Ga2In2P3As (#156), (11-20)-oriented surface, 10.1 Å slab | HSE06 | surface energy 0.5 J/m2
Al6Zn2Sr (#123), neutral Zn vacancy, 36 atoms per supercell, pure elements as reference | r2SCAN+SOC | formation energy 0.8 eV
AlMoN2 (#156), C dopant on a N site (next to 3 Al and 1 Mo), C doping level: 25% | LDA | density of states within about 0.4 eV of the Fermi level 0.444 states/eV per atom
TaW3S7Se (Cm), neutral S vacancy (site 2 of 7), 24-atom cell, from the pure elements | HSE06+D3(BJ) (remark: doubtful: it includes the strain energy of another functional's geometry) | formation energy 4.4 eV
ordered AlAs0.6Sb0.4 (#44), (010)-oriented surface, 10.4 Å slab | HISS | electron affinity 4.4 eV
GaInYN3 (#4), (100)-oriented surface, 10.6 Å slab | HSEsol | computed smallest direct gap 2.536 eV
IrKCs2F6 (#225), (110)-oriented surface, 12.8 Å slab | optPBE-vdW | electron affinity 2.5 eV
SnPbSe2 (#166), (11-20)-oriented surface, 8.5 Å slab | HISS (remark: doubtful: it includes the strain energy of another functional's geometry) | surface energy 0.2 J/m2
Co3FeMn2Sc2C2 (#69) | PBEsol | Young's modulus (Hill average) 267.0 GPa | highest zone-centre vibration of the computed cell 724.7 cm⁻¹ | Poisson's ratio (Hill average) 0.291 | longitudinal speed of sound in a polycrystal 7.111 km/s | transverse speed of sound in a polycrystal 3.864 km/s | elastic Debye temperature 578.1 K
GaInSe3 (#36), 2D slab, 1 monolayer | r2SCAN+D3(BJ) | ionization energy 6.4 eV
Sn3TiS6Te2 (#156), Cl dopant on a S site (site 3 of 6), 1 in every 24 substituted | r2SCAN+D3(BJ)-ATM (remark: doubtful) | density of states within about 0.4 eV of the Fermi level 0.328 states/eV per atom
Pt3IrSc2 (#166) | PET-OMat-S (machine-learned potential) | elastic constant C44 71.27 GPa | highest zone-centre vibration of the computed cell 255.6 cm⁻¹ | Poisson's ratio (Hill average) 0.300 | longitudinal speed of sound in a polycrystal 4.658 km/s | transverse speed of sound in a polycrystal 2.490 km/s | elastic Debye temperature 319.2 K
FeCo3PtNi3 (P2/m) | optPBE-vdW | density of states within about 0.4 eV of the Fermi level 1.137 states/eV per atom | spin polarisation near the Fermi level -51.63 % | largest spin moment on one atom 2.658 μB
monoclinic tungsten diphosphide, Cd dopant on a W site, 1 in every 12 substituted | HSE06 (remark: doubtful: it includes the strain energy of another functional's geometry) | substitution energy 3.8 eV
Ga2SeS (R3m), neutral Ga-on-S antisite, 28-atom cell, from the pure elements | LDA (remark: doubtful: it includes the strain energy of another functional's geometry) | formation energy 3.3 eV
ordered In0.75Al0.25As (#121), neutral As on the Al site, 40 atoms per supercell, pure elements as reference | PBEsol (remark: doubtful) | formation energy 2.0 eV
RhPd3 (Pm-3m), neutral Rh-on-Pd antisite, 32-atom cell | r2SCAN+SOC | density of states within about 0.4 eV of the Fermi level 1.584 states/eV per atom
CoRh2Se6 (#12) | PBEsol | bulk modulus 111 GPa
Al2GaCu3Se6 (#5), Co dopant on an Al site (site 1 of 3), 1 in every 8 substituted | r2SCAN | computed widest gap near the Fermi level 0.889 eV | computed gap between filled and empty levels 0.000 eV
InTi5 (#189), (10-10)-oriented surface, 4.4 Å slab | PBEsol | density of states within about 0.2 eV of the Fermi level 2.469 states/eV per atom
GdFeO3-type bismuth manganite | HSE06 | net magnetic moment 0.8 μB/atom; vs measured: BiMnO3 (phase not stated): saturation moment per atom = 0.72 μB (bulk, low temperature, per perovskite unit cell)
Al5Ru6W (#65), (010)-oriented surface, 6.3 Å slab | PBEsol | density of states within about 0.2 eV of the Fermi level 0.774 states/eV per atom
AuPtTi6 (#200), neutral Ti vacancy, 32-site supercell | HSE06 | density of states within about 0.4 eV of the Fermi level 0.753 states/eV per atom
Ga3InN2As2 (#8), (010)-oriented surface, 9.0 Å slab | r2SCAN | mean distance to the nearest neighbour 2.095 Å | distance between the film's outermost nuclei 8.643 Å | shortest distance between two atoms 1.876 Å
HfFePtAl (F-43m), In substituting for Al, 1 in 8 | PET-OMat-S (machine-learned potential) | substitution energy 1.1 eV
matlockite-type yttrium oxychloride, F dopant on an O site, 1 in every 8 substituted | PBEsol | substitution energy 2.0 eV
Pt2SnVSe8 (#12), 2D slab, 1 monolayer | rVV10 | formation energy -0.2 eV/atom
Lu2C3N6 (R32), Ge substituting for N, 1 in 18 | vdW-DF2 (remark: doubtful: it includes the strain energy of another functional's geometry) | substitution energy 4.0 eV
AlPd2Nb (#123) | r2SCAN | lattice constant a 2.877 Å | lattice constant c 7.294 Å
cobalt ditelluride (#12) | r2SCAN+rVV10 | volume 22 Å³/atom; vs measured: CoTe2 (Pnnm): volume = 21.60 Å³/atom (diffraction)
Al4Pt2Co (#166) | LDA (VWN) (remark: doubtful: the average over energy may be far from the value at the Fermi level itself, and can even change the other way) | density of states within about 0.2 eV of the Fermi level 0.192 states/eV per atom
SnZrS2Se2, 2D slab, -0.5% in-plane biaxial strain | r2SCAN (remark: doubtful) | work function 6.2 eV